First-principles data

Within HSE06@PBE, Bi2BrI (Cm) (+3% shear deformation between [100] and [010]) is found to have a calculated minimum direct band gap of 0.824 eV. Experimentally, BiBr0.5I0.5 (alloy, C2/m) has a band gap of 0.1 eV (77 K, laser ARPES on cleaved). Within HSE06@PBE, PbSSeZn (R3m) is found to have a calculated minimum direct band gap of 2.109 eV. Within HSE06@PBE, Br6CdCs2Pb (Pmm2) (cell parameters taken from Cs2PbZnBr6) is found to have a calculated minimum direct band gap of 2.502 eV. rhombohedral I3Sb (R-3) (+2% biaxial strain parallel to (0001)) was studied in HSE06@PBE, where its calculated minimum direct band gap equals 2.534 eV. In experiments on unstrained I3Sb (R-3), the band gap is 2.3 eV. Within GW (G₀W₀@PBE), AgLiS (F-43m) is found to have a calculated minimum direct band gap of 1.145 eV. Within HSE06, MoSe2Te2W (P3m1) is found to have a calculated minimum direct band gap of 1.715 eV. Within HSE06@PBE, hexagonal Na3Sb (P63/mmc) is found to have a calculated minimum direct band gap of 1.055 eV. In the lab, it shows a band gap of 1.1 eV (hexagonal, Na3As type, n-type). Within HSE06@PBE, B2HgO6Sr2 (R-3m) (-1% biaxial strain parallel to (0001)) is found to have a calculated minimum direct band gap of 3.167 eV. Within r²SCAN, LuAuSn (F-43m) (remark: doubtful: the gap is so narrow that the bands may be crossed or inverted) is found to have a calculated minimum direct band gap of 1.002 eV. cubic BP was studied in r²SCAN, where its calculated minimum direct band gap equals 3.607 eV. In the lab, BP (F-43m) shows a smallest direct gap of 4.25 eV (film, photo- and electroreflectance). Within PBE0, wurtzite AlAs (under biaxial strain of +3% in the (0001) plane, other dimensions fixed) is found to have a calculated minimum direct band gap of 2.724 eV. As measured, unstrained AlAs (zincblende, F-43m) has a smallest direct gap of 3.14 eV (300 K, transmission). Within LDA, MgO2Zn (Pmma) is found to have a calculated minimum direct band gap of 2.330 eV. Experimentally, MgO2Zn (alloy, P63mc) has a band gap of 4.5 eV (film).